Computed values

HSE06 gives Fe3GaSi2 in P6/mmm, No. 191 (+1.6% biaxial strain parallel to (0001)) an average volume per atom of 14.5 Å3/atom.
r²SCAN predicts that SrPbTeO6 in P312 (+3% shear strain between [0001] and [11-20]) (remark: without LO-TO splitting) has a highest phonon wavenumber at q = 0 (without LO–TO splitting) of 676 cm^-1.
r²SCAN predicts that 1T-PdSe2 (under uniaxial strain of +2% in the [0001] direction) (remark: without LO-TO splitting) has a highest phonon wavenumber at q = 0 (without LO–TO splitting) of 233 cm^-1. Measurements on unstrained PdSe2 (orthorhombic puckered pentagonal layered, Pbca) find a highest zone-centre phonon of 271.5 cm⁻¹ (300 K, Raman).
r²SCAN predicts that K2CdSnBi2 in P3m1, No. 156 (constrained to the K2PbSnBi2 lattice) has an average DOS within approximately ±0.2 eV of the Fermi level of 0.182 states/eV per atom.
r2SCAN0 predicts that CdGaSbSe in R3m (-2% biaxial strain in the (0001) plane) has a theoretical energy band gap of 1.69 eV.
HISS predicts that LiSbAs2 in I-42d has a conduction-band effective mass of 0.53 m₀.
PBEsol gives phenacite-type Ge3N4 (-1% biaxial strain parallel to (10-10)) a strain energy per atom of 2.672 meV atom⁻¹ and a mean in-plane normal stress in the tension-positive convention of -3.490 GPa.
HSE06 predicts that CrFe2ScN in P4/mmm (remark: doubtful) has an average volume per atom of 13.5 Å3/atom.
PET-MAD-S 1.6 (machine-learned potential) predicts that HfVCS in P-6m2, No. 187 (remark: without LO-TO splitting) has a highest phonon wavenumber at q = 0 (without LO–TO splitting) of 604 cm^-1.
optB88-vdW gives CoPS in Pmn21, No. 31 (under uniaxial strain of -2% in the [100] direction) an average volume per atom of 13.6 Å3/atom.
PBEsol predicts that In2Al5As4P3 in R3m, No. 160 (remark: without LO-TO splitting) has a highest phonon wavenumber at q = 0 (without LO–TO splitting) of 441 cm^-1.
PBEsol predicts that In6LuScO2 in Fm-3m, No. 225 (constrained to the Y6LuScO2 lattice) has an average DOS within approximately ±0.2 eV of the Fermi level of 0.784 states/eV per atom.
AM05 gives In2GaAlSb4 in R3m, No. 160 an average volume per atom of 32.0 Å3/atom.
BEEF-vdW gives AgTaCl6 in R-3, No. 148 (+0.75% biaxial strain parallel to (0001)) a theoretical lowest direct bandgap of 2.203 eV.
HISS predicts that SrCaAu2Ga2 in P-3m1, No. 164 has a theoretical energy band gap of 0.00 eV.
non-SCC DFTB (tight binding) gives β-cristobalite SiO2 in I-42d, No. 122 (under uniaxial strain of +2% in the [110] direction) an average volume per atom of 14.4 Å3/atom. When unstrained SiO2 (P3121) is measured, the volume is 12.58 Å³/atom (diffraction).
r²SCAN predicts that Al4N3P in P3m1, No. 156 (constrained to the Ga4N3P lattice) has an average DOS within approximately ±0.2 eV of the Fermi level of 0.040 states/eV per atom.
LDA gives W2SnSe4STe in Cm, No. 8 (remark: doubtful: it includes the strain energy of another functional's geometry) a ΔH_mix relative to W2SnS5Te (Cm) and W2SnSe5Te (Cm) of -6.468 meV atom⁻¹.
MACE-MPA-0 (machine-learned potential) predicts that ZrSiNbN3 in P3m1, No. 156 has an average volume per atom of 10.5 Å3/atom.
HSE06 gives Cs2SnBrCl3I2 in Fmm2, No. 42 a ΔEf of -1.41 eV/atom.
PET-OMat-S (machine-learned potential) predicts that LuAl2Si2 in P-3m1, No. 164 (+0.8% biaxial strain parallel to (0001)) (remark: without LO-TO splitting) has a highest phonon wavenumber at q = 0 (without LO–TO splitting) of 361 cm^-1.
MACE-MPA-0 (machine-learned potential) predicts that LiTiPtIn in F-43m, No. 216 has a ΔEf of -0.65 eV/atom.
TM gives Zr2AlSi2 in C2/c, No. 15 a theoretical energy band gap of 0.00 eV.
PBEsol predicts that ScNaTe2 in R3m, No. 160 (remark: doubtful) has a hole conductivity effective mass (directional harmonic mean) of 0.276 m₀.